Crystal & Space group & Case & experimental value & Method & Remark & Result \\
\hline
szomolnokite (FeSO4·H2O) & C2/c & - & volume 10.12 Å³/atom (193 K, diffraction) & r²SCANh & - & volume 10.1 Å³ per atom \\
Re2P & Pnma & - & bulk modulus 304 GPa (powder) & HSEsol & - & bulk modulus 355 GPa \\
Ba2BiFeS5 & Pnma & - & ordered moment 3.78 μB (orthorhombic Pnma, for Fe, neutron powder diffraction) & r²SCAN & - & spin moment of Fe 3.48 μB \\
rock salt europium selenide & - & - & zone-centre TO phonon 130 cm⁻¹ (cubic, 4.2 K, Raman scattering) & r²SCAN+rVV10 & without LO-TO splitting & highest zone-center phonon 141 cm⁻¹ \\
CsCl-type cesium iodide & Pm-3m & - & refractive index 1.74 & HSE06+D3 & of the electrons alone, at long wavelengths & refractive index 1.81; birefringence 0.000 \\
NaCl-type strontium oxide & - & - & refractive index 1.87 (at 589.3 nm, 293 K) & PBE0 & of the electrons alone, at long wavelengths & refractive index 1.83; birefringence 0.000 \\
zinc blende gallium arsenide & F-43m & - & C44 59.44 GPa (single crystal, 300 K) & revPBE+D3 & - & elastic constant C33 109 GPa; elastic constant C44 56.2 GPa; elastic constant C66 56.2 GPa \\
chalcopyrite cadmium germanium arsenide & - & - & - & vdW-DF2 & - & volume 28.9 Å³ per atom \\
dimolybdenum carbide & Pbcn & - & - & r²SCAN+rVV10 & - & volume 12.3 Å³ per atom \\
BaMn2P2 & I4/mmm & - & - & RPBE & - & bulk modulus 48 GPa \\
PdPb2 & I4/mcm & - & a = 6.849, c = 5.833 Å (CuAl2 type, X-ray diffraction) & r²SCAN+D3 & - & lattice constant a 6.882 Å; lattice constant c 5.859 Å \\
C15 ScIr2 & Fd-3m & - & formation enthalpy -199 kJ/mol (by direct synthesis calorimetry) & optB86b-vdW & - & formation energy -0.74 eV per atom \\
strontium & Fm-3m & - & a = 6.075 Å (fcc, 99.9% pure, sublimed) & revTPSS & - & lattice constant a 6.007 Å \\
HgIn2S4 & Fd-3m & - & volume 22.57 Å³/atom (diffraction) & BLYP & - & volume 25.7 Å³ per atom \\
monoclinic thallium gallium diselenide & - & - & a = 10.772, b = 10.771, c = 15.636 Å (monoclinic layered, literature crystal structure, on the paper's own axes) & r²SCANh & - & lattice constant a 10.860 Å; lattice constant b 10.810 Å; lattice constant c 15.826 Å; cell angle β 99.94 degrees \\
V5Si3 & I4/mcm & - & volume 13.21 Å³/atom (diffraction) & BLYP & - & volume 13.5 Å³ per atom \\
NbIr & P4/mmm & - & bulk modulus 301 GPa (CuAu type) & PBE+D3 & - & bulk modulus 280 GPa \\
hcp Hf & P63/mmc & - & shear modulus 56 GPa (293 K), Young's modulus 138 GPa (hcp), Poisson's ratio 0.26 (293 K), C11 181.1 GPa (single crystal, 298 K), C12 77 GPa (experimental value quoted from Landolt-Börnstein), C13 66.1 GPa (single crystal, 300 K) & HSE06+D3 & - & isotropic shear modulus 76.8 GPa; isotropic Young's modulus 189 GPa; isotropic Poisson's ratio 0.232; elastic constant C11 218 GPa; elastic constant C12 70.7 GPa; elastic constant C13 63.9 GPa \\
demicheleite-(Br) (BiSBr) & Pnma & - & formation enthalpy -168.2 kJ/mol (powder, 298 K, decomposition pressure measurements) & vdW-DF3-opt2 & - & formation energy -0.59 eV per atom \\
zinc manganite & I41/amd & - & - & HSEsol & in its own antiferromagnetic order & magnetic moment 0.00 μB per atom \\
CrS & C2/c & - & ordered moment 3.4 μB (for Cr, 77 K) & vdW-DF3-opt2 & - & spin moment of Cr 2.31 μB \\
Bi2Ge3O9 & P63/m & - & volume 14.86 Å³/atom (diffraction) & r²SCAN & - & volume 15.0 Å³ per atom \\
CaSiN2 & Pbca & - & - & r²SCAN & - & formation energy -1.44 eV per atom \\
SmBiW2O9 & Pnma & based on the r2SCAN crystal structure & - & HISS & 4f levels left out & computed least direct gap 5.16 eV \\
KEuGeS4 & P21 & - & - & vdW-DF3-opt2 & without LO-TO splitting & highest zone-center phonon 396 cm⁻¹ \\
Ce15B8N25 & R-3c & - & volume 13.38 Å³/atom (diffraction) & GGA-PBEsol & - & volume 12.1 Å³ per atom \\
UAl3 & Pm-3m & - & volume 19.23 Å³/atom (diffraction) & optB88-vdW & - & volume 19.7 Å³ per atom \\
rock salt calcium telluride & - & - & a = 6.348 Å (powder, X-ray diffraction) & BLYP & - & lattice constant a 6.497 Å \\
scacchite (manganese(II) chloride) & R-3m & - & - & r²SCAN+rVV10 & - & volume 22.5 Å³ per atom \\
calcium gallate & Pna21 & - & - & PBE+D3 & - & electronic permittivity 3.56 \\
indium(III) telluride & Imm2 & using the r2SCAN-rVV10 relaxed structure & In2Te3 (F-43m): band gap 1.0 eV (298 K) & DD-r²SCANH with spin-orbit coupling & - & computed band gap 1.03 eV \\
B3 aluminum phosphide & - & - & electronic permittivity 7.5 (zinc-blende) & PBE+D3 & - & electronic permittivity 8.08 \\